1. tungsten disulfide (I-42d, No. 122): WC calculated band gap 0.00 eV; vs experiment: WS2 (2H, P63/mmc): band gap 1.35 eV
2. zinc-blende germanium carbide (F-43m, No. 216): PET-OMat-S (machine-learned potential) (remark: doubtful: it includes the strain energy of another functional's geometry) structural energy difference relative to the P63/mmc form -458.8 meV/atom
3. CoNi3Ge4 (R3, No. 146): AM05 DOS at the Fermi level 0.588 states/eV per atom
4. Bi2Sb4Se3Te6, sheet: PBEsol EA 4.56 eV
5. HfTiV2O8 (Pm, No. 6), (010) plane strained biaxially by +0.8%: PBEsol V/N 17.1 A^3/atom
6. WMo2C3 (P-6m2, No. 187): PET-MAD-S 1.6 (machine-learned potential) V/N 10.5 A^3/atom
7. Ti2SSe2Te (P3m1, No. 156), (0001) plane strained biaxially by -1.5%: rev-vdW-DF2 lattice parameter a 3.430 Å, c-axis lattice parameter 13.04 Å, crystallographic density D_x 5.166 g cm⁻³, average nearest-neighbor distance ⟨d_NN⟩ 2.551 Å, shortest Te–neighbor distance in the first coordination shell 2.813 Å, distance from Te to its farthest first-shell neighbor 2.813 Å
8. NbNiAl2 (I-4m2, No. 119), (001) plane strained biaxially by +1.5%: PBEsol V/N 14.6 A^3/atom
9. zinc germanium nitride (R3m, No. 160): PET-MAD-S 1.6 (machine-learned potential) (remark: without LO-TO splitting) highest-frequency Γ mode without LO–TO splitting 801 1/cm; vs experiment: ZnGeN2 (Pna21): highest zone-centre phonon 785.9 cm⁻¹ (single crystal, polarized micro-Raman)
10. La2SbF2Cl (P4mm, No. 99), lattice fixed to that of La2AsF2Cl: r²SCAN elastic constant C33 125.6 GPa, elastic constant C44 32.44 GPa
11. ordered Hf0.5Zr0.5O2 (P-4m2, No. 115): MACE-MPA-0+D3(BJ) (machine-learned potential) V/N 11.3 A^3/atom
12. ordered WS0.75Se1.25 (P3m1, No. 156), (0001) plane strained biaxially by -3%: PBE+D3(BJ) lattice parameter a 3.132 Å, c-axis lattice parameter 25.31 Å, crystallographic density D_x 9.469 g cm⁻³, average nearest-neighbor distance ⟨d_NN⟩ 2.455 Å, shortest W–neighbor distance in the first coordination shell 2.396 Å, distance from W to its farthest first-shell neighbor 2.518 Å
13. beta-bismuth monoiodide (C2/m, No. 12), under uniaxial strain of +2.25% in the [100] direction: HSE06@PBE calculated minimum direct energy gap 1.113 eV; vs experiment: BiI (C2/m): band gap 0.14 eV (ARPES on cleaved)
14. LaZnSbSe (P4/nmm, No. 129): HSEsol calculated band gap 0.00 eV
15. NbTiCr2N2 (P4mm, No. 99): PBE crystallographic density D_x 6.968 g cm⁻³, average nearest-neighbor distance ⟨d_NN⟩ 2.050 Å, lattice parameter a 2.991 Å, c-axis lattice parameter 7.267 Å, mean distance d_avg of the 5 nearest atoms from the Ti site 2.149 Å
16. LiCaAlP2 (Pmmm): PET-MAD-S 1.6 (machine-learned potential) lowest zone-center optical phonon frequency (negative if imaginary) 61.34 1/cm
17. ZrSi3O8 (P3m1): PBEsol reciprocal of the direction-averaged inverse hole effective mass 1.681 mₑ
18. potassium tungstate (Fd-3m, No. 227): r²SCAN (remark: doubtful: it includes the strain energy of another functional's geometry) enthalpy of formation -2.34 eV atom⁻¹; vs experiment: K2WO4 (C2/m): formation enthalpy -1581 kJ/mol
19. delta′-niobium nitride: PBE V/N 10.8 A^3/atom; vs experiment: volume 10.55 Å³/atom (diffraction)
20. NaCl-type rubidium bromide: PBE static dielectric constant κ 5.7; vs experiment: static permittivity 5 (at 2 MHz)
21. NbWSi4 (Amm2, No. 38), (010) plane strained biaxially by -1.2%: r²SCAN V/N 14.0 A^3/atom
22. CoNiIn2 (P4/mmm, No. 123), (100) plane strained biaxially by +1%: LDA V/N 14.4 A^3/atom
23. ordered Ba0.75Ca0.25H2 (Pm-3m, No. 221): PBE reciprocal of the direction-averaged inverse hole effective mass 0.379 mₑ, Hill-averaged shear modulus G_H 19.82 GPa, VRH-averaged elastic modulus E 48.95 GPa, elastic constant C11 57.14 GPa, elastic constant C12 17.63 GPa
24. lithium tetrachloroaluminate (P-42c, No. 112): PBEsol calculated band gap 5.45 eV
25. Ru4HfNbSi4 (P4/mmm, No. 123): PET-OMat-S (machine-learned potential) Hill-averaged shear modulus G_H 60.43 GPa, VRH-averaged elastic modulus E 164.4 GPa, elastic constant C11 279.0 GPa, elastic constant C12 137.6 GPa, elastic constant C13 161.2 GPa, elastic constant C33 296.1 GPa
26. Gd2CuO4 (P21/c): PBE+U V/N 13.3 A^3/atom; vs experiment: Gd2CuO4 (I4/mmm): volume 12.75 Å³/atom (diffraction)
27. In6N5P (P3m1, No. 156): PBEsol (remark: without LO-TO splitting) highest-frequency Γ mode without LO–TO splitting 552 1/cm
28. Ga4Te2SeS (P3m1, No. 156): PET-OMat-S+D3(BJ) (machine-learned potential) Hill-averaged shear modulus G_H 17.26 GPa, VRH-averaged elastic modulus E 43.07 GPa, elastic constant C11 80.14 GPa, elastic constant C12 21.63 GPa, elastic constant C13 9.43 GPa, elastic constant C33 37.22 GPa
29. ordered HgS0.5Te0.5 (P3m1, No. 156), lattice fixed to that of Cd2STe: PBE lowest zone-center optical phonon frequency (negative if imaginary) 12.32 1/cm
30. Ni2AlFe (P4/mmm): PW91 magnetic moment 0.84 μB per atom
31. pyrite-type germanium dioxide: vdW-DF-cx calculated band gap 1.13 eV; vs experiment: GeO2 (amorphous): optical gap 5.63 eV
32. MnFe2Ni9 (P-3m1), +3% biaxial strain in the (0001) plane: PBEsol V/N 11.1 A^3/atom